Computed values

compound & space group & case & functional & remark & top zone-centre optical mode [cm^-1] & experimental value \\
\hline
MgHfZnGa & Pmmm, #47 & - & r2SCAN meta-GGA & without LO-TO splitting & 299 & - \\
HfSn$_2$GeO$_8$ & Cmm2, #35 & - & DFT (PBEsol) & without LO-TO splitting & 775 & - \\
Cs$_2$SnCl$_3$Br & I4mm, #107 & - & DFT (PBEsol) & without LO-TO splitting & 171 & - \\
HfTeH$_2$ & Pmn2$_1$, #31 & - & MACE-MPA-0 (machine-learned potential) & without LO-TO splitting & 1167 & - \\
Ga$_3$AlBAs$_5$ & R3m, #160 & - & PET-MAD-S 1.6 (machine-learned potential) & without LO-TO splitting & 614 & - \\
MgHg$_3$Se$_2$Te$_2$ & Cmm2, #35 & - & PET-OMAD-S (machine-learned potential) & without LO-TO splitting & 279 & - \\
MgPt2In & I4/mmm & +3% biaxial strain in the (001) plane, other dimensions held & SevenNet-l3i5 (machine-learned potential) & without LO-TO splitting & 230 & - \\
α-MoTe$_2$ & - & - & DFT-LDA & without LO-TO splitting & 289 & highest zone-centre phonon 290 cm⁻¹ (micro-Raman) \\
Ti$_2$ZnGe & P4/mmm, #123 & - & DFT (PBEsol) & without LO-TO splitting & 331 & - \\
SnMg$_3$O$_4$ & P-4m2, #115 & - & r2SCAN meta-GGA & without LO-TO splitting & 623 & - \\
La$_2$AuZnSi$_2$ & P-6m2, #187 & - & HSE06 hybrid DFT & without LO-TO splitting & 294 & - \\
TiV$_2$C$_2$ & Immm, #71 & - & HSE06 hybrid DFT & without LO-TO splitting & 714 & - \\
TiTaW6 & Amm2 & - & SevenNet-0 (machine-learned potential) & without LO-TO splitting & 212 & - \\
GeSbS$_3$ & R3m, #160 & - & r2SCAN+rVV10 & without LO-TO splitting & 322 & - \\
TlTeH & P-1 & - & DFT-LDA & without LO-TO splitting & 4154 & - \\
NaTlCdSe$_2$ & C2/m, #12 & - & DFT (PBEsol) & without LO-TO splitting & 189 & - \\
Cu$_3$AsSe$_4$ & I-42m, #121 & - & DFT-LDA & without LO-TO splitting & 234 & - \\
Fr4CuBr3 & Cmmm & - & DFT (PBEsol) & without LO-TO splitting & 79 & - \\
MoCl6 & P-31m & at 2 GPa & DFT-LDA & without LO-TO splitting & 411 & - \\
RbF$_2$ & I4/mmm, #139 & +1% uniaxial strain along [100] & DFT (PBEsol) & without LO-TO splitting & 424 & - \\
BaMgPt2O6 & Amm2 & - & MACE-MPA-0 (machine-learned potential) & without LO-TO splitting & 603 & - \\
MgCd2S3 & Immm & +4.5% shear strain between [010] and [001] & r2SCAN meta-GGA & without LO-TO splitting & 263 & - \\
CaPb2SnTe4 & P4/mmm & +2.4% biaxial strain in the (001) plane & DFT (PBEsol) & without LO-TO splitting & 153 & - \\
La2Rh3Au & R-3m & - & DFT (PBEsol) & without LO-TO splitting & 240 & - \\